V2AlC (R-3m) by HSE06 => electronic DOS in a window of about ±0.2 eV centered on the Fermi energy 0.632 states/eV per atom
Ag2CuAl4 (R-3m, No. 166), in the Ni2CuAl4 lattice by vdW-DF => electronic DOS in a window of about ±0.2 eV centered on the Fermi energy 0.154 states/eV per atom
Ti4SnSb (P-6m2, No. 187) by LDA+SOC => electronic DOS in a window of about ±0.2 eV centered on the Fermi energy 1.181 states/eV per atom
Co4N (Pm-3m, No. 221), uniaxially strained by -1% along [001] by PBEsol => electronic DOS in a window of about ±0.2 eV centered on the Fermi energy 1.342 states/eV per atom, spin polarization P close to the Fermi level -78.27 %, max. atomic spin moment ms 1.896 Bohr magnetons, E_MCA (positive: easy axis, negative: easy plane) 0.005 meV/atom, magnetocrystalline anisotropy constant K (K > 0 for an easy axis) 0.084 MJ/m³, orbital magnetic moment μL of the most magnetic species 0.064 Bohr magnetons [expt.: Co4N (Pm-3m): ordered moment = 1.43 μB (film, for Co, 300 K, XMCD)]
Ga3Al2N4P (R3m, No. 160), P = 6 GPa by vdW-DF2 => electronic DOS in a window of about ±0.2 eV centered on the Fermi energy 0.068 states/eV per atom
WAlO4 (Cmmm, No. 65), uniaxially strained by +0.75% along [010] by PBEsol => electronic DOS in a window of about ±0.2 eV centered on the Fermi energy 0.221 states/eV per atom, strain energy 0.631 meV/atom, uniaxial stress σ (positive in tension) 2.732 GPa
RuZrWN2 (R3m) by SG4 => electronic DOS in a window of about ±0.2 eV centered on the Fermi energy 0.452 states/eV per atom
MgZrPd2 (Cmmm, No. 65), under biaxial strain of +3% in the (100) plane by r2SCAN => electronic DOS in a window of about ±0.2 eV centered on the Fermi energy 0.659 states/eV per atom, strain energy 12.28 meV/atom, average in-plane normal stress (+ tensile, − compressive) 3.468 GPa
ZrNb2Mn (P4/mmm), +4.5% uniaxial strain along [110] by vdW-DF2 => electronic DOS in a window of about ±0.2 eV centered on the Fermi energy 1.022 states/eV per atom, average Fermi velocity 3.441 10⁵ m/s, strain energy 6.045 meV/atom, uniaxial stress σ (positive in tension) 2.866 GPa
MoIr3Al2 (P4/mmm, No. 123) by WC => electronic DOS in a window of about ±0.2 eV centered on the Fermi energy 0.291 states/eV per atom
Sn2C3 (Imma, No. 74) by HISS (remark: doubtful: the k-mesh, or the interpolation on it, may be too coarse) => electronic DOS in a window of about ±0.2 eV centered on the Fermi energy 0.332 states/eV per atom
NiAl5 (P-3m1, No. 164) by WC => electronic DOS in a window of about ±0.2 eV centered on the Fermi energy 0.398 states/eV per atom